Computed values

Within r2SCAN-L, SrCaPb2TeSe3 (Pm) is found to have a V/N of 30.7 A^3/atom.
HfTiTaN<sub>3</sub> (hafnium titanium tantalum nitride) (#107) was studied in SG4, where its V/N equals 10.5 A^3/atom.
Within r²SCAN, L12 TiIr3 (Pm-3m) (+1% biaxial strain in the (001) plane) is found to have a V/N of 14.4 A^3/atom. As measured, unstrained TiIr3 (Pm-3m) has a volume of 14.36 Å³/atom (diffraction).
Within HSE06, Al<sub>3</sub>Zr<sub>3</sub>Si<sub>2</sub>C<sub>4</sub> (#164) is found to have a V/N of 13.6 A^3/atom.
Within HSE06, HgPb<sub>3</sub>Se<sub>2</sub>Te<sub>2</sub> (#156) is found to have a V/N of 40.2 A^3/atom.
CaNi<sub>4</sub>S<sub>8</sub> (calcium nickel sulfide) (#166) was studied in r²SCAN, where its V/N equals 19.6 A^3/atom.
antiperovskite InLu<sub>3</sub>N (#221) was studied in GGA-PBEsol, where its V/N equals 19.7 A^3/atom. Measurements on it find a volume of 20.39 Å³/atom (diffraction).
Cu<sub>2</sub>SiS<sub>3</sub> (#36) was studied in B3LYP, where its V/N equals 18.8 A^3/atom.
Within r2SCAN+D3(BJ)-ATM, PdCu2 (C2/m) is found to have a V/N of 12.6 A^3/atom.
Within WC, intermetallic Y<sub>3</sub>Cu<sub>2</sub>Al (#123) is found to have a V/N of 20.9 A^3/atom.
intermetallic HfV<sub>2</sub>Mo<sub>3</sub> (#65) was studied in r²SCAN, where its V/N equals 15.6 A^3/atom.
ThCaI<sub>2</sub>Br<sub>4</sub> (#5) was studied in r2SCAN+D4, where its V/N equals 39.3 A^3/atom.